Computed values

crystal, space group, system, functional, remark, result, expt.
ZnSiN2, R3m, under -1% of biaxial strain in the (0001) plane (on the ordered crystal's own axes), revPBE, -, calculated largest gap near EF 0.640 eV; calculated gap between the highest occupied and lowest unoccupied levels 0.640 eV, -
PtSeTe, #156, "neutral Te vacancy defect, 27-atom simulation cell", GGA-PBE, -, average outward movement of the atoms coordinating the defect site 0.014 angstrom; largest displacement of a host atom 0.097 angstrom, -
griceite (LiF), -, -, GGA-PBE, -, average electronic part of the relative permittivity 2.054; directionally averaged long-wavelength refractive index 1.433; refractive index difference ne − no 0.000, "electronic permittivity 1.96, refractive index 1.327 (at 5000 nm)"
GeSiO4, P-421m, "(001) surface, 5.6 Å film", rigid-ion Morse (force field), -, surface energy σ 1.22 J m⁻², -
AlSb, I-4m2, "(100) surface, 13.7 Å film", SevenNet-l3i5 (machine-learned potential), -, surface energy σ 0.43 J m⁻², -
GaSb, #160, "Hg at the Ga position, -1.5% biaxial strain in the (111) plane, 1/16 doping", PET-OMat-S (machine-learned potential), -, energy of substitution 0.74 eV, -
GeSi3(010), #26, "H-passivated thin film, t = 20.1 Å", r²SCAN, -, surface formation energy with respect to the bulk and H2 molecules 0.226 J m⁻², -
Ti2CN, R-3m, "(11-20) surface, 4.5 Å film", r²SCAN, -, density of electronic states g(E) within roughly 0.2 eV on either side of the Fermi level 0.380 states/eV per atom, -
Ti3MoN2, #44, "neutral B interstitial, 30-atom supercell at -3% (001) epitaxial strain ({001} in tetragonal indexing), pure-element chemical potentials", r²SCAN, -, energy of formation -0.57 eV, -
1T-SnSe2, -, "ultrathin sheet, 3L", PBE+D3, -, energy of cleavage 0.33 J m⁻², -
Ti3Co3Si2Ge, #174, -, GGA-PBE, -, density of electronic states g(E) within roughly 0.4 eV on either side of the Fermi level 0.740 states/eV per atom, -
NbTi3O8, #65, "vanadium at the Ti position (site 1 of 2), substituted fraction x = 1/6", GGA-PBEsol, doubtful, max. atomic spin moment ms 1.292 μB, -